{"formula": "LaAuInGa2", "sg": "Imm2", "xc": "GGA-PBEsol", "volume [A^3/atom]": 21.6}
{"formula": "Ga₂Ti", "case": "(001) film, about 12 Å thick", "xc": "DFT-LDA", "density of electronic states g(E) within roughly 0.2 eV on either side of the Fermi level [states/eV per atom]": 0.416}
{"formula": "tetragonal SiTeV", "sg": "P4/nmm", "case": "sheet, 2 layers", "xc": "r²SCAN+D3(BJ)", "⟨d_NN⟩ [angstrom]": 2.569, "distance between the outermost atomic planes [angstrom]": 15.97, "mean interlayer d-spacing [angstrom]": 9.604}
{"formula": "triclinic Pt₂S₆SeTeTi₂", "sg": "P1", "xc": "MACE-MPA-0+D3(BJ) (machine-learned potential)", "heat of formation [eV/atom]": -0.81}
{"formula": "GePtZr₂", "case": "(010) film, about 8 Å thick (on the ordered crystal's own axes)", "xc": "HISS", "computed band-gap energy [eV]": 0.00}
{"formula": "orthorhombic Ag₂BaGeS₄", "sg": "I222", "case": "neutral sulfur-site vacancy, 32-atom cell", "xc": "r²SCAN", "mean radial shift ⟨Δr⟩ of the defect's first neighbours (negative if inward) [angstrom]": -0.272, "largest displacement of a host atom [angstrom]": 0.670}
{"formula": "C54 Al₂Ru", "case": "phosphorus-for-ruthenium substitution, 1 in 8", "xc": "HSE", "computed max. energy gap near E_F [eV]": 0.293, "computed HOMO-LUMO energy gap ΔE_HL [eV]": 0.000, "lab value": "undoped Al2Ru (Fddd): band gap 0.3 eV (polycrystal, 95% dense, Arrhenius fit of resistivity above 500 K)"}
{"formula": "Zn2Mo3O8", "sg": "P63mc", "case": "W substituting for Zn (4-fold site), 1 in 4", "xc": "HSE", "remark": "doubtful: a label or description may not fit the structure that was computed", "computed HOMO-LUMO energy gap ΔE_HL [eV]": 0.000}
{"formula": "trigonal Al₅La₃Ni", "sg": "P31m", "case": "tin-for-aluminum substitution (9-fold site), 1 in 15", "xc": "r²SCAN", "density of electronic states g(E) within roughly 0.4 eV on either side of the Fermi level [states/eV per atom]": 0.589}
{"formula": "cubic CaSiO3 perovskite", "sg": "Pm-3m", "case": "Y substituting for Ca, 25% Y", "xc": "DFT-LDA", "remark": "doubtful", "total magnetic moment per cell [μ_B]": 0.219, "maximum site-projected spin moment [μ_B]": 0.040}
{"formula": "MgNb2Ir3", "sg": "P4/mmm", "case": "(110) surface, 8.2 Å film", "xc": "r²SCAN+SOC", "remark": "doubtful", "density of electronic states g(E) within roughly 0.2 eV on either side of the Fermi level [states/eV per atom]": 0.626}
{"formula": "Sc2BiSbO8", "sg": "Cmmm", "xc": "HISS", "electron band mass [m₀]": 0.36}
{"formula": "tetragonal AgPt₃Sn₄Sr₂", "sg": "P4̄m2", "xc": "HSE", "density of electronic states g(E) within roughly 0.4 eV on either side of the Fermi level [states/eV per atom]": 0.372}
{"formula": "IrSi₂Y₂", "case": "(100) film, about 13 Å thick (on the ordered crystal's own axes), with La for the outermost Y", "xc": "GGA-PBEsol", "⟨d_NN⟩ [angstrom]": 2.648, "distance between the outermost atomic planes [angstrom]": 12.22, "distance from a substituent to the closest unsubstituted atom of the slab [angstrom]": 3.008}
{"formula": "rhombohedral Bi₂GeSe₄", "sg": "R3̄m", "case": "sheet, 2 layers", "xc": "r²SCAN+rVV10", "⟨d_NN⟩ [angstrom]": 2.834, "distance between the outermost atomic planes [angstrom]": 23.30, "mean interlayer d-spacing [angstrom]": 13.07}
{"formula": "monoclinic Al₃AsGa₃Sb₅", "sg": "Pm", "case": "neutral gallium-site vacancy (site 3 of 3), 24-atom cell", "xc": "HSE", "computed max. energy gap near E_F [eV]": 0.610, "computed HOMO-LUMO energy gap ΔE_HL [eV]": 0.000}
{"formula": "orthorhombic ordered AgTe₀.₅S₀.₅ (100)", "sg": "Cmc2₁", "case": "8.9 Å film", "xc": "r²SCAN+rVV10", "valence band maximum below the vacuum level [eV]": 5.10}
{"formula": "monoclinic B₂Ba₂CdO₆ (100)", "sg": "C2/m", "case": "8.5 Å film", "xc": "vdW-DF-cx", "valence band maximum below the vacuum level [eV]": 4.27}
{"formula": "tetragonal cupric oxide", "sg": "P4₂/mmc", "case": "vanadium-for-copper substitution, 1 in 16", "xc": "r²SCAN", "remark": "doubtful: the cells may be in different spin or electronic states, so their differences needn't come from the stated change", "density of electronic states g(E) within roughly 0.4 eV on either side of the Fermi level [states/eV per atom]": 0.219}
{"formula": "tau-manganese aluminum", "sg": "P4/mmm", "case": "gold-for-manganese substitution, 1 in 16", "xc": "r²SCAN", "substitution energy E_sub [eV]": 0.16}
{"formula": "tetragonal HfScZr₂", "sg": "P4/mmm", "xc": "v2-sregTM", "density of electronic states g(E) within roughly 0.4 eV on either side of the Fermi level [states/eV per atom]": 1.427}
{"formula": "rock-salt tin monoselenide", "case": "tungsten-for-tin substitution, 1 in 16", "xc": "r²SCAN+rVV10", "remark": "doubtful: the moment doesn't fit the electron count, so bands are partly filled on this k-mesh", "total magnetic moment per cell [μ_B]": 3.185, "maximum site-projected spin moment [μ_B]": 2.047}
{"formula": "tetragonal BiLaPd₆", "sg": "P4/mmm", "case": "neutral lanthanum-site vacancy, 32-atom cell, from the pure elements", "xc": "r²SCAN", "defect formation energy [eV]": 4.53}
{"formula": "monoclinic Pb₇S₂Se₂Te₃", "sg": "C2/m", "case": "neutral tellurium-site vacancy (site 2 of 2), 42-atom cell, from the pure elements", "xc": "SevenNet-0 (machine-learned potential)", "defect formation energy [eV]": 1.12}
{"formula": "tetragonal GeIr₂LaP (100)", "sg": "P4/nmm", "case": "8.3 Å film", "xc": "HSE", "density of electronic states g(E) within roughly 0.2 eV on either side of the Fermi level [states/eV per atom]": 0.356}
{"formula": "tetragonal AgGaHg₂Se₄", "sg": "I4̄2m", "xc": "r²SCAN", "G_VRH [GPa]": 15.65, "Young's modulus (Voigt–Reuss–Hill average) [GPa]": 42.78, "elastic tensor component C11 [GPa]": 67.34, "elastic tensor component C12 [GPa]": 48.16, "elastic tensor component C13 [GPa]": 47.40, "elastic tensor component C33 [GPa]": 62.74}
{"formula": "triclinic silica", "sg": "P1", "case": "magnesium-for-silicon substitution (site 2 of 4), 1 in 8", "xc": "TASK", "onset energy of strong light absorption (abs. coeff. 10/μm) [eV]": 10.46, "reflectance (589 nm) [%]": 2.846, "589 nm refractive index": 1.220, "k at 589 nm": 0.307, "193 nm refractive index": 1.368, "k at 193 nm": 0.010}
{"formula": "cubic Co₃Ni", "sg": "Pm3̄m", "xc": "r²SCAN", "unit-cell parameter a [angstrom]": 3.497, "ρ [g/cm^3]": 9.146, "⟨d_NN⟩ [angstrom]": 2.473, "average distance from Ni to its 12 nearest neighbors [angstrom]": 2.473}
{"formula": "tetragonal BaCu₂Sb₂", "sg": "P4/nmm", "case": "neutral barium-site vacancy, 30-atom cell", "xc": "r²SCAN+SOC", "density of electronic states g(E) within roughly 0.4 eV on either side of the Fermi level [states/eV per atom]": 0.372}
{"formula": "monoclinic Ni₂Si₄Ti₃ (001)", "sg": "C2/m", "case": "13.6 Å film", "xc": "HSE", "remark": "doubtful: it includes the strain energy of another functional's geometry", "γ_surf [J/m2]": 1.77}
{"formula": "delafossite CuO₂Sc (112̄0)", "sg": "R3̄m", "case": "6.4 Å film", "xc": "DFT-LDA", "electron affinity [eV]": 2.31}
{"formula": "double perovskite F₆InNaRb₂", "case": "neutral interstitial fluorine, 30-atom cell", "xc": "r²SCAN", "total magnetic moment per cell [μ_B]": 1, "maximum site-projected spin moment [μ_B]": 0.478}